{"formula": "MgGa2Te4", "sg": "I-4", "xc": "r²SCAN", "cell volume per atom [Å^3/atom]": 32.7}
{"formula": "BiZr31O64", "sg": "I-4m2", "xc": "r²SCAN", "cell volume per atom [Å^3/atom]": 11.4}
{"formula": "Hf3Pt2C2", "sg": "R-3m", "xc": "r²SCAN", "cell volume per atom [Å^3/atom]": 15.0}
{"formula": "AgSbO3", "sg": "Cmce", "xc": "SCAN", "cell volume per atom [Å^3/atom]": 14.1, "experiment": "AgSbO3 (Fd-3m): volume 13.44 Å³/atom (298 K, diffraction)"}
{"formula": "Na2HgGeO4", "sg": "Pmn21", "xc": "r²SCAN", "cell volume per atom [Å^3/atom]": 14.7}
{"formula": "In8Ga6MoSiF32", "sg": "C2/m", "xc": "r²SCAN", "cell volume per atom [Å^3/atom]": 16.0}
{"formula": "MgTi7V7O24(SO4)", "sg": "P1", "xc": "r²SCAN+U", "cell volume per atom [Å^3/atom]": 12.2}
{"formula": "orthorhombic PdS2", "xc": "r²SCAN+rVV10", "cell volume per atom [Å^3/atom]": 19.1, "experiment": "volume 18.99 Å³/atom (diffraction)"}
{"formula": "NaNbO3", "sg": "P-1", "xc": "r²SCAN", "cell volume per atom [Å^3/atom]": 15.2, "experiment": "NaNbO3 (Pbcm): volume 11.88 Å³/atom (diffraction)"}
{"formula": "sulvanite Cu3NbTe4", "sg": "P-43m", "xc": "r²SCAN", "cell volume per atom [Å^3/atom]": 26.5}
{"formula": "Hf2ZrGe3Sb2Te", "sg": "Pnma", "xc": "r²SCAN+rVV10", "cell volume per atom [Å^3/atom]": 21.0}
{"formula": "MgTi2O4", "sg": "Cmcm", "xc": "GGA-PBEsol", "cell volume per atom [Å^3/atom]": 9.6}
{"formula": "Ba3Ru8O24", "sg": "P2/m", "xc": "r²SCAN", "cell volume per atom [Å^3/atom]": 15.3}
{"formula": "Fe2Ni2S", "sg": "I4/m", "xc": "r²SCAN", "cell volume per atom [Å^3/atom]": 14.0}
{"formula": "Pd3PtAs8", "sg": "R-3", "xc": "r²SCAN+rVV10", "cell volume per atom [Å^3/atom]": 18.0}
{"formula": "Ni10Co5OsTe32", "sg": "C2/m", "xc": "r²SCAN", "cell volume per atom [Å^3/atom]": 23.6}